DFT (PBEsol) run on orthorhombic Mo2Sn3Pb (Fmm2, no. 42) finished: cell volume per atom = 20.8 Å3/atom
SevenNet-0 (machine-learned potential) run on CrAlGa3 (R-3m) finished: cell volume per atom = 18.0 Å3/atom
WC run on tetragonal ScZrBi (I4/mmm, no. 139) finished: cell volume per atom = 23.7 Å3/atom
DFT (PBEsol) run on orthorhombic Rh5Sn (Cmmm, no. 65) (remark: doubtful: it relaxed to a cell whose proportions differ from the given one's by over 8%) finished: cell volume per atom = 14.4 Å3/atom
optPBE-vdW run on monoclinic RhPt5 (C2/m, no. 12), uniaxial strain ε = +2.4% along [100] finished: cell volume per atom = 15.7 Å3/atom
SevenNet-l3i5 (machine-learned potential) run on hexagonal CaIrAs (P-6m2, no. 187) finished: cell volume per atom = 21.3 Å3/atom
DFT (PBEsol) run on tetragonal K4GaBr5 (I4, no. 79), biaxially strained by +2% in the (001) plane finished: cell volume per atom = 35.2 Å3/atom
DFT-LDA run on TiAu2 (P4/nmm) finished: cell volume per atom = 16.3 Å3/atom [measured: TiAu2 (I4/mmm): volume = 16.74 Å³/atom (diffraction)]